Y2RuCoZn [Imm2] by DFT-PBEsol (remark: without LO-TO splitting) -> top optical phonon 222 cm⁻¹
TiNbZn₂ [P4/mmm], +2% axial strain in the [100] direction by DFT-PBEsol (remark: without LO-TO splitting) -> top optical phonon 292 cm⁻¹
stannite copper zinc tin selenide, (110) biaxial strain, ε = +2% by DFT (r2SCAN) (remark: without LO-TO splitting) -> top optical phonon 222 cm⁻¹ [observed: unstrained Cu2ZnSnSe4 (I-4): highest zone-centre phonon 236 cm⁻¹ (powder, Raman)]
PbPdPt₂O₆ [Cmmm] by MACE-MPA-0 (machine-learned potential) (remark: without LO-TO splitting) -> top optical phonon 566 cm⁻¹
Ti₂NbZn₃ [P4/mmm] by SevenNet-0 (machine-learned potential) (remark: without LO-TO splitting) -> top optical phonon 241 cm⁻¹
Ba₂CaZnC₄O₁₂ [Pm] by SevenNet-l3i5+D3(BJ) (machine-learned potential) (remark: without LO-TO splitting) -> top optical phonon 1553 cm⁻¹
K₄AgCl₅ [R-3m] by r2SCAN+D3(BJ)-ATM (remark: without LO-TO splitting) -> top optical phonon 218 cm⁻¹
Zr2AlN [R-3m] by DFT (r2SCAN) (remark: without LO-TO splitting) -> top optical phonon 512 cm⁻¹
VCo [Pm-3m] by HISS (remark: without LO-TO splitting) -> top optical phonon 280 cm⁻¹
MgSr₂Zn [Fm-3m] by MACE-MPA-0 (machine-learned potential) (remark: without LO-TO splitting) -> top optical phonon 160 cm⁻¹
Ba₂CuO₃ [Immm], ε = +1% along [001], all other strain components zero by DFT-PBEsol (remark: without LO-TO splitting) -> top optical phonon 454 cm⁻¹
La2CoSn [R3m], +1.6% biaxial strain in the (11-20) plane, other dimensions held by DFT-PBEsol (remark: without LO-TO splitting) -> top optical phonon 184 cm⁻¹
Ga₂BAlN₃Sb [Pm], lattice fixed to that of Ga₂BAlN₃As by DFT-PBEsol (remark: without LO-TO splitting) -> top optical phonon 969 cm⁻¹
LaBiScAlO₆ [R3] by MACE-MPA-0 (machine-learned potential) (remark: without LO-TO splitting) -> top optical phonon 665 cm⁻¹
zinc-blende indium mononitride, (110) biaxial strain, ε = -4.5% by DFT-PBEsol (remark: without LO-TO splitting) -> top optical phonon 495 cm⁻¹ [observed: InN (F-43m): highest zone-centre phonon 457 cm⁻¹ (film, Raman scattering)]
CsRbLi₄Br₆ [C2/m] by DFT-PBEsol (remark: without LO-TO splitting) -> top optical phonon 327 cm⁻¹
chalcopyrite MgSiP2 [I-42d], on the lattice of CdSiP2 by PET-OMAD-S (machine-learned potential) (remark: without LO-TO splitting) -> top optical phonon 466 cm⁻¹
Ba₂LaTaO₆ [C2/m], (001) plane strained biaxially by -3%, remaining dimensions unchanged by r2SCAN+D3(BJ) (remark: without LO-TO splitting) -> top optical phonon 838 cm⁻¹
wurtzite indium monophosphide [P6₃mc], [11-20], [0001] shear strain component = +1.5% by Vashishta (force field) (remark: without LO-TO splitting) -> top optical phonon 356 cm⁻¹ [observed: unstrained InP (zinc blende (B3), F-43m): highest zone-centre phonon 306.9 cm⁻¹ (confocal micro-Raman)]
Hg₂Zn₄S₅Se [R3m], (0001) biaxial strain, ε = +2% by DFT-PBEsol (remark: without LO-TO splitting) -> top optical phonon 325 cm⁻¹
Cu3AgCl4 [I-42m] by hybrid DFT (HSE06) (remark: without LO-TO splitting) -> top optical phonon 225 cm⁻¹
Cs₂Li₂TiTe₄ [C222] by DFT-PBEsol (remark: without LO-TO splitting) -> top optical phonon 363 cm⁻¹
MgHgZn₂Se₄ [P-4m2] by PET-OMAD-S+D3(BJ) (machine-learned potential) (remark: without LO-TO splitting) -> top optical phonon 326 cm⁻¹
NiPt [R-3m], lattice fixed to that of RuPt by DFT-PBEsol (remark: without LO-TO splitting) -> top optical phonon 215 cm⁻¹